* Mn2V6Zr (C2/m, No. 12): HSE06 theoretical band gap 0.00 eV
* Ag8Y3, (001)-cut slab, about 11 Å thick ({210} on the underlying cubic axes), with Au for the outermost Ag: HSE12s work function 4.05 eV
* CuPdHf (P4/nmm, No. 129), neutral Pd on the Hf site, 24-atom cell: HSE12s density of states within about 0.4 eV of the Fermi level 0.381 states/eV per atom
* AlCuNiNb (F-43m, No. 216), (1 1 0)-oriented surface, 4.2 Å film: MGGAC density of states within about 0.2 eV of the Fermi level 0.981 states/eV per atom
* A15 Mo3Ge (Pm-3n), Au substituting for Mo, 1 in 24: r2SCAN+SOC density of states within about 0.4 eV of the Fermi level 0.530 states/eV per atom
* Mg2Zr2Zn, (001) film, about 10 Å thick (on the ordered crystal's own axes), with Cd for the outermost Mg: HSE06 work function 3.43 eV
* Nb2O5 (C2/m, No. 12): PBEsol volume 17.5 Å³ per atom [observed: Nb2O5 (C2/c): volume = 11.91 Å³/atom (diffraction)]
* NbTi2Si2C5 (P3m1), Sb substituting for Si (site 1 of 2), 1 in 8: PBEsol substitution energy 2.71 eV